Formula, Symmetry, Case, Method, Remark, Volume [Å³/atom], measured
PdPtSn2S8, P-1, "biaxial ε∥ = +1.2%, (100) plane", rVV10, -, 21.7, -
SrYPtGa, Amm2, -, WC, -, 25.3, -
aluminum thiophosphate (AlPS4), I-4, "biaxial ε∥ = +1.5%, (001) plane", DFT-r2SCAN, -, 23.0, unstrained AlPS4 (P222): volume = 23.99 Å³/atom (diffraction)
Y4PdZn2Al, R-3m, -, DFT-PBEsol, -, 21.7, -
Cu2CdSiO4, C2/m, -, vdW-DF, -, 12.5, -
Mg2CdZnSe4, Cm, "biaxial ε∥ = -1.6%, (001) plane", DFT-r2SCAN, -, 25.6, -
V2CN, P3m1, -, DFT-PBEsol, -, 8.6, -
Li2Al2SeTe3, P3m1, -, r²SCAN+rVV10, -, 27.9, -
Heusler TaNi2Al, -, -, DFT-r2SCAN, -, 13.1, -
ordered In0.25Ga0.75N, Amm2, "biaxial ε∥ = +1%, (001) plane", PET-OMAD-S (machine-learned potential), -, 12.5, -
Pb2SnSeTe2, Imm2, -, PET-OMat-S (machine-learned potential), -, 32.9, -
aluminum tantalate (AlTaO4), C2/m, -, r²SCAN+rVV10, -, 11.7, volume = 11.73 Å³/atom (diffraction)
TaCo5, Cmmm, -, DFT-r2SCAN, -, 11.7, -
TaMo2N, Cmmm, -, SevenNet-l3i5 (machine-learned potential), -, 13.8, -
InGa3Se4I4, P1, -, HSE06+D3(BJ), -, 30.6, -
MnCuAl, P4/nmm, -, HSE12, -, 11.9, -
NaAg3Li2Sb2, P3m1, -, r²SCAN+D3(BJ), -, 20.4, -
ordered SnS1.5Se0.5, Ima2, "biaxial ε∥ = -2%, (001) plane", DFT-r2SCAN, -, 23.8, -
tetragonal scheelite BiVO4, I41/a, +1% biaxial strain in the (001) plane, MACE-MPA-0 (machine-learned potential), -, 13.3, unstrained BiVO4 (Pbcn): volume = 13.44 Å³/atom (diffraction)
HgAlSI, P3m1, -, SevenNet-0 (machine-learned potential), doubtful: it relaxed to a cell whose proportions differ from the given one's by over 8%, 39.3, -
rutile germanium dioxide, P42/mnm, -, optB88-vdW, -, 9.6, volume = 9.23 Å³/atom (diffraction)
Ag2Te2Se, C2/m, -, PET-MAD-S 1.6 (machine-learned potential), -, 26.7, -
NiZrF6, Fm-3m, +1.5% biaxial strain in the (001) plane, AM05, -, 16.4, -
Co3Si, Pm-3m, "biaxial ε∥ = +1.5%, (111) plane", DFT-r2SCAN, "doubtful: the run may have ended in a false, metastable or unconverged electronic or spin state", 10.8, -
Mg4Pt3AuGa2, C2, +1% biaxial strain in the (001) plane, r²SCAN+SOC, -, 17.9, -
Sn7S2Se2Te3, C2/m, -, optB88-vdW, -, 30.4, -
CaAg2Se2, I4/mmm, -, PET-OMat-S (machine-learned potential), -, 22.8, -
magnesium iron hydride (Mg2FeH6), Fm-3m, -, DFT-r2SCAN, -, 7.1, volume = 7.38 Å³/atom (diffraction)
Zr4GaSiC2, P-6m2, -, PET-OMAD-S (machine-learned potential), -, 16.2, -
strontium bromide iodide (SrIBr), Pnma, -, DFT-r2SCAN, -, 33.9, -
Ca2Mg2Au4AlGa, C222, -, WC, -, 21.1, -
ordered Ge0.5Si2.5C, Pmm2, uniaxially strained by +2.4% along [100], DFT-HSE06, -, 15.0, -